[r²SCAN] InGa3NAs3 [Pm]: mean atomic volume = 21 Å³/atom
[PET-MAD-S 1.6 (machine-learned potential)] ordered Zr0.5Ti0.5AgIn [P-4m2]: mean atomic volume = 22 Å³/atom
[PET-OMat-S (machine-learned potential)] Zr2NiP [Amm2]: mean atomic volume = 17 Å³/atom
[SG4] Ba2HfS2Se2 [I4/mmm], -1.2% biaxial strain in the (001) plane: mean atomic volume = 27 Å³/atom
[PBEsol] Ru5Ge [P2/m] (remark: doubtful: it relaxed to a cell whose proportions differ from the given one's by over 8%): mean atomic volume = 14 Å³/atom
[r²SCAN] CoPt [R-3m]: mean atomic volume = 13 Å³/atom [measured: CoPt (P4/mmm): volume = 13.34 Å³/atom (diffraction)]
[r²SCAN] rhombohedral double perovskite Ba2BiSbO6: mean atomic volume = 16 Å³/atom [measured: volume = 15.66 Å³/atom (diffraction)]
[HISS] IrNiSn4 [P4/mmm]: mean atomic volume = 20 Å³/atom
[PBEsol] Ta2Sn [I4/mmm]: mean atomic volume = 19 Å³/atom
[r²SCAN] La2OTe2 [Ibam]: mean atomic volume = 28 Å³/atom
[PET-OMat-S (machine-learned potential)] CoPt3 [I4/mmm]: mean atomic volume = 15 Å³/atom [measured: CoPt3 (Pm-3m): volume = 14.06 Å³/atom (diffraction)]
[r²SCAN] 1T-palladium diselenide, at 5 GPa: mean atomic volume = 19 Å³/atom [measured: PdSe2 (Pbca) at ambient pressure: volume = 21.20 Å³/atom (diffraction)]